DFT results

Q: What does PBE+D3 give for a cadmium atom occupying a gallium lattice site (site 2 of 2) in In2Ga2SSe3 (No. 156) (1/8 substitution) (remark: doubtful: it includes the strain energy of another functional's geometry)?
A: The substitution energy E_sub is 0.70 eV.

Task: estimate the DFT-PBEsol result for a (110) slab of TiWRh2 (No. 123) (9.8 Å thick layer).
Answer: surface energy per unit area 2.87 J m-2

Task: estimate the PBE+D3 result for a (11-20) slab of SrAl2Si2 (No. 164) (12.5 Å thick layer).
Answer: valence band maximum below the vacuum level 3.53 eV

Task: estimate the DFT-PBEsol result for Au4PbGe (No. 119).
Answer: V/N 20.0 Å³ per atom

Task: estimate the DFT-PBE result for a (100) slab of ordered Hf0.5Zr0.5N (No. 59) (7.9 Å thick layer).
Answer: DOS within ~0.2 eV of EF 0.520 states/eV per atom

Task: estimate the DFT-PBEsol result for a (11-20) slab of ordered Ga0.5Al0.5N (No. 156) (7.9 Å thick layer).
Answer: surface energy per unit area 2.14 J m-2

Q: What does DFT-PBEsol give for a slab cut parallel to the (100) plane of Pd2GaSb (thickness t ≈ 7 Å (ordered-cell indices), As substitution at the outermost Sb sites)?
A: The work function is 4.69 eV.

Q: What does DFT (LDA) give for a (11-20) slab of ordered Mg0.5Cd0.5Te (No. 156) (6.9 Å thick layer) (remark: doubtful: it includes the strain energy of another functional's geometry)?
A: The surface energy per unit area is 0.37 J m-2.

Q: What does DFT-PBEsol give for a (001) slab of paratellurite (TeO2) (9.3 Å thick layer)?
A: The conduction band minimum below the vacuum level is 2.83 eV.

Q: What does PET-OMAD-S (machine-learned potential) give for a (10-10) slab of MgIn5 (No. 189) (10.1 Å thick layer)?
A: The surface energy per unit area is 0.45 J m-2.

Task: estimate the DFT-PBEsol result for In2GaAlAs4 (Cm).
Answer: a-axis length 13.75 Å, cell length b 4.153 Å, unit cell dimension c 7.197 Å, ρ 5.138 g/cm3, average distance from each atom to its closest neighbor 2.496 Å and lattice angle β of the conventional cell 99.94 °

Q: What does rev-vdW-DF2 give for Sn3Ge5S3Se5 (No. 6)?
A: The average spacing between neighboring layers is 11.11 Å.

Q: What does DFT-PBEsol give for ordered GaAs0.75P0.25 (No. 215)?
A: The ρ is 5.046 g/cm3, the average distance from each atom to its closest neighbor is 2.404 Å, the a-axis length is 5.603 Å, the average distance from As to its 4 nearest neighbors is 2.442 Å and the average distance from P to its 4 nearest neighbors is 2.381 Å.

Q: What does PBE+D3(BJ) give for a neutral tellurium self-interstitial in NaAgTe (No. 129) (24-atom cell, chemical potentials of the pure elements) (remark: doubtful: it includes the strain energy of another functional's geometry)?
A: The ΔEf is 1.30 eV.

Task: estimate the DFT-PBE result for a (100) slab of ordered Sn0.5Si0.5O2 (No. 113) (6.7 Å thick layer).
Answer: calculated bandgap 1.84 eV

Q: What does DFT-PBE give for a (11-20) slab of Nb3VC2 (No. 156) (7.7 Å thick layer)?
A: The work function is 3.39 eV.

Q: What does DFT-PBE give for a (010) slab of Ga2Al2P3As (No. 8) (5.9 Å thick layer)?
A: The conduction band minimum below the vacuum level is 4.53 eV.

Task: estimate the DFT-PBEsol result for TiSiN2O (No. 9).
Answer: bulk modulus 108 GPa

Task: estimate the MACE-MPA-0 (machine-learned potential) result for a (100) slab of Mn2Sb (No. 129) (3.9 Å thick layer) (remark: not the ground state).
Answer: surface energy per unit area 1.02 J m-2

Q: What does PET-OMat-S (machine-learned potential) give for TiSiC2 (No. 156)?
A: The formation energy per atom is -0.15 eV atom⁻¹.

Task: estimate the PBE+D3(BJ) result for a sheet of NbSe2 (P63/mmc) (2 layers).
Answer: work function 5.54 eV
When NbSe2 (P63/mmc) is measured, the work function is 5.9 eV.

Q: What does DFT-PBEsol give for a (010) slab of AlGaPAs (No. 26) (13.6 Å thick layer)?
A: The surface energy per unit area is 0.62 J m-2.

Q: What does DFT-PBE give for a (10-10) slab of CrMn3Te4 (No. 164) (7.1 Å thick layer) (remark: not the ground state)?
A: The work function is 4.49 eV.

Task: estimate the DFT-PBE result for KBa4Sb3O (No. 69).
Answer: a-axis length 12.63 Å, cell length b 12.64 Å and unit cell dimension c 16.73 Å